{"formula": "cristobalite-type germanium oxide", "sg": "P4₁2₁2, No. 92", "xc": "GW (G0W0@r2SCAN)", "calculated largest energy gap near the Fermi level [eV]": 6.561, "calculated electronic gap between occupied and empty levels [eV]": 6.561, "experiment": "GeO2 (rutile, P42/mnm): band gap 4.68 eV"}
{"formula": "monoclinic Ag₂PdO₂", "sg": "C2/m, No. 12", "xc": "hybrid DFT (HSE06)", "calculated largest energy gap near the Fermi level [eV]": 1.572, "calculated electronic gap between occupied and empty levels [eV]": 1.572}
{"formula": "Ga3AlPAs3", "sg": "Pc", "case": "neutral Ga interstitial, 32-atom cell", "xc": "hybrid DFT (HSE06)", "calculated largest energy gap near the Fermi level [eV]": 0.457, "calculated electronic gap between occupied and empty levels [eV]": 0.000}
{"formula": "rutile SnO2", "sg": "P42/mnm", "case": "Be substituting for Sn, 1 in 8", "xc": "DD-r2SCANH", "calculated largest energy gap near the Fermi level [eV]": 3.158, "calculated electronic gap between occupied and empty levels [eV]": 0.000, "experiment": "undoped SnO2 (P42/mnm): band gap 3.6 eV (300 K, optical)"}
{"formula": "hexagonal HfSiC₂", "sg": "P6₃mc, No. 186", "xc": "DD-r2SCANH", "calculated largest energy gap near the Fermi level [eV]": 1.658, "calculated electronic gap between occupied and empty levels [eV]": 1.658}
{"formula": "Li5CrCl8", "sg": "Cmmm", "xc": "DFT (PBEsol)", "calculated largest energy gap near the Fermi level [eV]": 1.902, "calculated electronic gap between occupied and empty levels [eV]": 1.902}
{"formula": "monoclinic InGaAlP₃", "sg": "P2₁, No. 4", "case": "thallium replacing indium, 1 in 8", "xc": "GW (G0W0@r2SCAN)", "calculated largest energy gap near the Fermi level [eV]": 2.082, "calculated electronic gap between occupied and empty levels [eV]": 2.082}
{"formula": "RbMgCl3", "sg": "Pm-3m", "case": "Sb substituting for Mg, 1 in 7", "xc": "hybrid DFT (HSE06)", "remark": "doubtful: the run may have ended in a false, metastable or unconverged electronic or spin state", "calculated largest energy gap near the Fermi level [eV]": 3.792, "calculated electronic gap between occupied and empty levels [eV]": 0.000, "largest single-site spin moment (m_max) [μ_B]": 0.449}
{"formula": "orthorhombic YScN₂", "sg": "Pmm2, No. 25", "case": "oxygen replacing nitrogen (site 7 of 8), 1 in 16", "xc": "hybrid DFT (HSE06)", "calculated largest energy gap near the Fermi level [eV]": 0.923, "calculated electronic gap between occupied and empty levels [eV]": 0.000}
{"formula": "monoclinic Zn₃SSe₂", "sg": "Cm, No. 8", "case": "arsenic replacing selenium (site 1 of 4), 1 in 12", "xc": "EV93", "calculated largest energy gap near the Fermi level [eV]": 1.893, "calculated electronic gap between occupied and empty levels [eV]": 0.000}
{"formula": "tetragonal RbK₂Mn₂F₇", "sg": "I4/mmm, No. 139", "case": "gallium replacing manganese, 1 in 4", "xc": "WC", "remark": "not the ground state", "calculated largest energy gap near the Fermi level [eV]": 0.235, "calculated electronic gap between occupied and empty levels [eV]": 0.142}
{"formula": "Mg2STe", "sg": "R3m", "case": "neutral S vacancy, 64-atom cell", "xc": "GW (G0W0@r2SCAN)", "calculated largest energy gap near the Fermi level [eV]": 2.765, "calculated electronic gap between occupied and empty levels [eV]": 2.765}
{"formula": "trigonal Al₄TeSe₂S", "sg": "P3m1, No. 156", "case": "bismuth replacing sulfur, 1 in 4", "xc": "HSE03", "calculated largest energy gap near the Fermi level [eV]": 0.748, "calculated electronic gap between occupied and empty levels [eV]": 0.000, "total spin moment per cell [μ_B]": 1, "largest single-site spin moment (m_max) [μ_B]": 0.214}
{"formula": "monoclinic Y₂Sc₃GaN₆", "sg": "C2/m, No. 12", "case": "zirconium replacing scandium (site 1 of 2), 8.33% Zr", "xc": "hybrid DFT (HSE06)", "calculated largest energy gap near the Fermi level [eV]": 1.283, "calculated electronic gap between occupied and empty levels [eV]": 0.000}
{"formula": "orthorhombic RbCu₂Br₃", "sg": "Cmcm, No. 63", "case": "selenium replacing bromine (4-fold site), 1 in 12", "xc": "DFT (PBEsol)", "calculated largest energy gap near the Fermi level [eV]": 1.389, "calculated electronic gap between occupied and empty levels [eV]": 0.000}
{"formula": "ZnTa2N4", "sg": "Fd-3m", "case": "neutral N vacancy, 28-atom cell", "xc": "hybrid DFT (HSE06)", "calculated largest energy gap near the Fermi level [eV]": 0.638, "calculated electronic gap between occupied and empty levels [eV]": 0.000}
{"formula": "tetragonal Cu₂CdSnTe₄", "sg": "I-42m, No. 121", "case": "iron replacing copper, 1 in 8", "xc": "hybrid DFT (HSE06)", "remark": "doubtful", "calculated largest energy gap near the Fermi level [eV]": 0.501}
{"formula": "triclinic Ge₈SSe₂Te₅", "sg": "P1, No. 1", "case": "bismuth replacing tellurium (site 1 of 5), 1 in 10", "xc": "DFT (r2SCAN)", "remark": "doubtful: the cells may differ in a second way, such as a distortion that only some of them made, so their differences needn't come from the stated change", "calculated largest energy gap near the Fermi level [eV]": 0.309}
{"formula": "Na3InCl6", "sg": "R-3", "case": "neutral Na interstitial, 30-atom cell", "xc": "DD-RSH-CAM", "calculated largest energy gap near the Fermi level [eV]": 3.605, "calculated electronic gap between occupied and empty levels [eV]": 2.573, "total spin moment per cell [μ_B]": 1, "largest single-site spin moment (m_max) [μ_B]": 0.509}
{"formula": "monoclinic gadolinium orthoniobate", "case": "copper replacing niobium, 12.5% Cu", "xc": "DD-PBE0", "calculated largest energy gap near the Fermi level [eV]": 2.382, "calculated electronic gap between occupied and empty levels [eV]": 1.608, "total spin moment per cell [μ_B]": 56, "largest single-site spin moment (m_max) [μ_B]": 6.927, "experiment": "undoped GdNbO4 (monoclinic fergusonite, C2/c): band gap 4.93 eV (powder, UV-vis diffuse reflectance)"}
{"formula": "trigonal HgZn₃S₂Se₂", "sg": "P3m1, No. 156", "case": "neutral sulfur interstitial, 48-atom cell", "xc": "hybrid DFT (HSE06)", "calculated largest energy gap near the Fermi level [eV]": 0.957, "calculated electronic gap between occupied and empty levels [eV]": 0.957}
{"formula": "monoclinic InSeS", "sg": "P2₁/c, No. 14", "xc": "AM05", "calculated largest energy gap near the Fermi level [eV]": 1.288, "calculated electronic gap between occupied and empty levels [eV]": 1.288}
{"formula": "Mg2Cd3Te5", "sg": "Cm", "case": "Mn substituting for Cd (site 1 of 3), 1 in 9", "xc": "WC", "calculated largest energy gap near the Fermi level [eV]": 1.060, "calculated electronic gap between occupied and empty levels [eV]": 1.060, "experiment": "Cd0.6Mg0.4Te (alloy, F-43m): band gap 2.35 eV (film, 5 K)"}
{"formula": "Pb8S3Se4Te", "sg": "P4/mmm", "xc": "PBE0", "calculated largest energy gap near the Fermi level [eV]": 1.201, "calculated electronic gap between occupied and empty levels [eV]": 1.201}
{"formula": "AcGaF6", "sg": "R-3m", "case": "neutral F interstitial, 24-atom cell", "xc": "DFT (LDA)", "calculated largest energy gap near the Fermi level [eV]": 5.292, "calculated electronic gap between occupied and empty levels [eV]": 0.560}
{"formula": "orthorhombic barium silicide", "xc": "DFT (LDA)", "calculated largest energy gap near the Fermi level [eV]": 0.762, "calculated electronic gap between occupied and empty levels [eV]": 0.762, "experiment": "band gap 1.3 eV (orthorhombic BaSi2 type, 300 K, indirect)"}
{"formula": "monoclinic zirconium trisulphide (ZrS₃)", "sg": "P2₁/m, No. 11", "case": "tin replacing zirconium, 1 in 8", "xc": "HSE06+D3(BJ)", "calculated largest energy gap near the Fermi level [eV]": 1.604, "calculated electronic gap between occupied and empty levels [eV]": 1.604, "experiment": "undoped ZrS3 (ZrSe3 type, P21/m): optical gap 2.2 eV (optical absorption)"}
{"formula": "InGa6AlN8", "sg": "F-43m", "case": "neutral N interstitial, 32-atom cell", "xc": "hybrid DFT (HSE06)", "calculated largest energy gap near the Fermi level [eV]": 1.765, "calculated electronic gap between occupied and empty levels [eV]": 1.765, "total spin moment per cell [μ_B]": 1, "largest single-site spin moment (m_max) [μ_B]": 0.479}
{"formula": "rhombohedral In₂Ga₃Al₂P₇", "sg": "R3m, No. 160", "case": "thallium replacing indium (site 1 of 2), 16.7% Tl", "xc": "DFT (PBEsol)", "calculated largest energy gap near the Fermi level [eV]": 0.963, "calculated electronic gap between occupied and empty levels [eV]": 0.963}
{"formula": "K2SiAs2", "sg": "Ibam", "case": "Al substituting for Si, 1 in 10", "xc": "hybrid DFT (HSE06)", "calculated largest energy gap near the Fermi level [eV]": 1.719, "calculated electronic gap between occupied and empty levels [eV]": 0.000}
{"formula": "monoclinic BaSn₂O₃", "sg": "C2, No. 5", "xc": "mBEEF", "calculated largest energy gap near the Fermi level [eV]": 2.116, "calculated electronic gap between occupied and empty levels [eV]": 2.116}
{"formula": "monoclinic BaSrPtO₃", "sg": "C2/m, No. 12", "case": "selenium replacing oxygen (site 2 of 3), 1 in 18", "xc": "DFT (PBEsol)", "calculated largest energy gap near the Fermi level [eV]": 0.673, "calculated electronic gap between occupied and empty levels [eV]": 0.673}